First-principles data

According to PET-OMat-S (machine-learned potential), W2MnFe [P4/mmm] has a formation energy of 0.14 eV atom⁻¹.

At the revPBE level, face-centered cubic lithium metal shows a volume of 21.1 Å3/atom. In the lab, it shows a volume of 21.35 Å³/atom (diffraction).